DFT results

When SnO2 (P42/mnm) is measured, the C13 is 155.5 GPa (single crystal), the C33 is 449.6 GPa (cassiterite (rutile structure), 298 K), the C44 is 103.1 GPa (cassiterite (rutile structure), 298 K), the Poisson's ratio is 0.294 (rutile, 298 K, Hill average from single-crystal constants, ultrasonic pulse), the longitudinal speed of sound is 7.05 km/s and the transverse speed of sound is 3.4 km/s (cassiterite). Within DFT (PBE), rutile SnO2 is found to have an elastic modulus C13 of 127.3 GPa, an elastic modulus C33 of 374.7 GPa, an elastic modulus C44 of 84.36 GPa, a VRH Poisson's ratio of 0.289, an isotropic aggregate VP of 6.546 km s⁻¹ and a transverse elastic wave velocity in the polycrystal of 3.565 km s⁻¹.
When CdAl2O4 (phase not stated) is measured, the formation enthalpy is -458.8 kcal/mol (298 K). Within DFT (PBEsol), orthorhombic CdAl2O4 (Cmcm) is found to have a ΔEf of -2.46 eV/atom.
Within MACE-MPA-0 (machine-learned potential), cubic Nb2Cd3Bi4 (P-43m) is found to have an isotropic aggregate VP of 2.710 km s⁻¹, a transverse elastic wave velocity in the polycrystal of 1.011 km s⁻¹ and a θD from the mean sound velocity of 107.9 K.
Within r2SCAN meta-GGA, monoclinic Zn2SSe (Cm) ((100) biaxial strain, ε = -1%) is found to have an electron band mass of 0.16 m0.
Within PBE+SOC, CsCl-type RuSi (Pm-3m) (remark: doubtful: the k-mesh, or the interpolation on it, may be too coarse) is found to have a density of states within about 0.2 eV of the Fermi energy of 0.137 states/eV per atom.
Within DFT-LDA, trigonal Ga2InN3 (P-3m1) (uniaxial strain ε = +1% along [11-20]) is found to have a theoretical band gap Eg of 0.00 eV.
Cr4AlN3 (P63/mmc) was studied in PET-OMat-S (machine-learned potential) (remark: without LO-TO splitting), where its highest optical phonon frequency at Γ equals 595 cm^-1.
tetragonal Ba2ZrTiO6 (P4/mmm) was studied in HSE06 hybrid DFT, where its theoretical direct gap Eg,dir equals 3.793 eV.
Experimentally, PdSi (Pnma) has a volume of 14.65 Å³/atom (diffraction). MnP-type PdSi (Pnma) was studied in SevenNet-l3i5 (machine-learned potential), where its atomic volume equals 15.1 Å3/atom.
Within DFT (PBE), cubic CsW2S6 (Fd-3m) is found to have a ΔEf of -0.46 eV/atom.
cubic Na2WO4 (Fd-3m) (5 GPa) was studied in HSE06@PBE, where its theoretical direct gap Eg,dir equals 6.785 eV.
Within DFT (PBEsol), Pb6S5Se (P-3m1) is found to have an elastic modulus C33 of 84.30 GPa, an elastic modulus C44 of 50.21 GPa, a VRH Poisson's ratio of 0.266, an isotropic aggregate VP of 3.600 km s⁻¹, a transverse elastic wave velocity in the polycrystal of 2.033 km s⁻¹ and a θD from the mean sound velocity of 226.8 K.
CeB6 (Pm-3m) (+0.5% uniaxial strain along [111]) was studied in PBEsol+D3(BJ) (remark: doubtful), where its density of states within about 0.2 eV of the Fermi energy equals 0.689 states/eV per atom and its spin polarization ratio near the Fermi energy equals 58.85 %.
Within DFT-LDA, hexagonal TaNb5N6 (P-62m) ((0001) biaxial strain, ε = -1.6%) is found to have an atomic volume of 10.2 Å3/atom.
Within PET-MAD-S 1.6+D3(BJ) (machine-learned potential), rhombohedral Bi3InS3Se3 (R3m) (remark: without LO-TO splitting) is found to have a highest optical phonon frequency at Γ of 263 cm^-1.
Within PBE+D3(BJ), tetragonal CdZn2S3 (I-4m2) ((001) biaxial strain, ε = +2%) is found to have a strain energy of 3.595 meV/atom and an average in-plane stress (σxx + σyy)/2 (tensile > 0) of 1.315 GPa.
monoclinic WMo4As4P (Cm) ((001) biaxial strain, ε = +2.4%) was studied in DFT (PBEsol), where its longest P bond length in the first coordination shell equals 2.521 Å and its out-of-plane strain normal to (001) equals -1.725 %.
rhombohedral PdGeO2 (R-3m) ((0001) biaxial strain, ε = -1.2%) was studied in r2SCAN meta-GGA, where its density of states within about 0.2 eV of the Fermi energy equals 0.614 states/eV per atom and its avg. Fermi velocity vF equals 2.346 10⁵ m/s.
trigonal HgCdSeTe (P3m1) was studied in PW91+U, where its frequency of the lowest Γ-point optical mode (negative values denote imaginary frequencies) equals 24.09 cm^-1.
triclinic TiGeSi2N4O2 (P1) (uniaxial strain ε = +2% along [010]) was studied in DFT (PBEsol), where its theoretical band gap Eg equals 2.60 eV.
Within DFT (PBEsol), tetragonal InPb4Te5 (I4/mmm) (uniaxial ε_[100] = -3%, ε⊥ = 0) is found to have a theoretical band gap Eg of 0.00 eV.
monoclinic Li4Cr3NiO8 (C2/m) was studied in PBE+U, where its lattice constant a equals 10.23 Å, its cell length b equals 5.914 Å, its lattice parameter c equals 5.099 Å and its lattice angle β of the conventional cell equals 109.5 deg.
Within r2SCAN meta-GGA, orthorhombic Ti3Hf2C2N3 (Imm2) (+2% (001) biaxial strain, out-of-plane dimension fixed) (remark: doubtful) is found to have a strain energy of 16.74 meV/atom.
Within DFT (PBEsol), tetragonal ScAlN2 (P4/mmm) ((100) biaxial strain, ε = -2.4%) is found to have a lattice parameter c of 4.211 Å, a D_calc of 4.332 g/cm³, an average nearest-neighbour interatomic distance of 2.106 Å, a minimum first-shell coordination distance d_min of Al of 2.106 Å, a longest Al bond length in the first coordination shell of 2.134 Å and an out-of-plane strain normal to (100) of 1.085 %.